DFT results

Formula	Space group	Case	Theory	Remark	Result	experiment
Ta$_{2}$VCo$_{2}$Mo	C2/m, No. 12	-	optPBE-vdW	-	density of states within about 0.2 eV of the Fermi level 1.340 states/eV per atom	-
Al4NPAs2	P-42m	+2% biaxial strain in the (001) plane	r²SCAN	-	lowest optical phonon at the zone centre (negative if imaginary) 121.2 cm⁻¹	-
Ba$_{3}$In$_{2}$As$_{3}$P	C2, No. 5	-	r²SCAN	-	volume 32.1 Å³/atom	-
Ga$_{3}$Bi$_{3}$Te$_{4}$Se$_{2}$	P$\bar{1}$, No. 2	-	LDA	-	volume 27.5 Å³/atom	-
MnFe2Co3Si6	C2/m	-	r²SCAN	doubtful	formation energy -0.31 eV/atom	-
In6WO12	R-3	+3% biaxial strain in the (0001) plane	r²SCAN	-	volume 12.8 Å³/atom	unstrained In6WO12 (R-3): volume 12.19 Å³/atom (diffraction)
Nb2Ta2CN2	Imm2	-	r²SCAN	-	density of states within about 0.2 eV of the Fermi level 0.420 states/eV per atom	-
Hf$_{2}$TiInC	P4/mmm, No. 123	-	PBEsol	without LO-TO splitting	highest zone-center phonon frequency 628 cm-1	-
Ga$_{2}$Al$_{2}$As$_{3}$Sb	Cmm2, No. 35	-	PBEsol	-	longitudinal speed of sound in a polycrystal 4.999 km/s; transverse speed of sound in a polycrystal 2.850 km/s; elastic Debye temperature 325.6 K	-
TiPt$_{3}$S$_{8}$	P$\bar{3}$m1, No. 164	-	HSE06+D3(BJ)	-	volume 17.6 Å³/atom	-
KCo$_{2}$P$_{2}$	I4/mmm, No. 139	-	PBEsol	-	volume 17.1 Å³/atom	-
Pt4Ni	C2/m	-	PBEsol+DMFT	-	largest lasting moment of a d shell in the paramagnet 0.445 μB; largest instantaneous moment of a d shell 1.057 μB; mass enhancement of the quasiparticles 1.358	-
Ti$_{3}$STe$_{5}$	P3m1, No. 156	-	LDA	-	volume 24.0 Å³/atom	-
Al$_{2}$Ga$_{2}$PAs$_{2}$Sb	P1, No. 1	-	WC	-	volume 23.7 Å³/atom	-
Hf$_{2}$SnS$_{4}$TeSe	Cm, No. 8	applied [100]–[010] shear of +3.38%	rVV10	without LO-TO splitting	highest zone-center phonon frequency 304 cm-1	-
Ba3Lu4O9	R32	+5.4% shear strain between [11-20] and [1-100]	HSE06	-	calculated smallest direct gap 4.690 eV	unstrained Ba3Lu4O9 (R3): band gap 5.64 eV (powder, diffuse reflectance)